Task: estimate the r2SCAN result for CsHgInF$_{6}$ (space group #149).
Answer: calculated smallest valence-to-conduction band gap at the same k-point 3.648 eV

Task: estimate the LDA result for krypton (Kr) (space group #225) (pressurized to 4.5 GPa).
Answer: calculated smallest valence-to-conduction band gap at the same k-point 6.991 eV
As measured, Kr (solid, Fm-3m) at ambient pressure has a band gap of 11.62 eV (4.2 K, exciton absorption series limit).

Q: What does LDA give for zirconium trisulfide (ZrS$_{3}$) (space group #11) (-0.75% uniaxial strain parallel to [001])?
A: The calculated smallest valence-to-conduction band gap at the same k-point is 1.035 eV.
In the lab, unstrained ZrS3 (ZrSe3 type, P21/m) shows a smallest direct gap of 2.57 eV (single crystal, E perpendicular to b, optical absorption).

Task: estimate the HSE06+D3(BJ) result for C$_{22}$H$_{12}$N$_{2}$O$_{2}$S (space group #2) (pressurized to 2 GPa).
Answer: calculated smallest valence-to-conduction band gap at the same k-point 1.397 eV

Q: What does Hartree-Fock give for cadmium cyanamide (CdCN$_{2}$) (space group #194)?
A: The calculated smallest valence-to-conduction band gap at the same k-point is 10.66 eV.

Task: estimate the HSE06 result for K$_{2}$InBr$_{4}$Cl (space group #107).
Answer: calculated smallest valence-to-conduction band gap at the same k-point 3.937 eV

Q: What does TASK give for SbPS2Se2 (space group P1)?
A: The calculated smallest valence-to-conduction band gap at the same k-point is 1.828 eV.

Task: estimate the sX-LDA result for lead(II) sulfide (PbS) (space group #38) ((001)-plane biaxial strain: +0.5%).
Answer: calculated smallest valence-to-conduction band gap at the same k-point 0.846 eV
Experimentally, unstrained PbS (rocksalt, Fm-3m) has a smallest direct gap of 0.41 eV (300 K).

Q: What does HSEsol give for rock-salt RbF (space group Fm-3m) (-1% uniaxial strain along [110])?
A: The calculated smallest valence-to-conduction band gap at the same k-point is 7.776 eV.
Experiment gives unstrained RbF (Fm-3m) a band gap of 10.3 eV.

Task: estimate the r2SCAN result for sodium lanthanum indium iodide (NaLaIn2I6) (space group R3).
Answer: calculated smallest valence-to-conduction band gap at the same k-point 2.797 eV

Q: What does GW (G0W0 from PBE) give for CdHfF$_{6}$ (space group #148) (pressurized to 6 GPa)?
A: The calculated smallest valence-to-conduction band gap at the same k-point is 9.117 eV.

Q: What does HSE06 give for KNaTlPO$_{4}$ (space group #82)?
A: The calculated smallest valence-to-conduction band gap at the same k-point is 4.912 eV.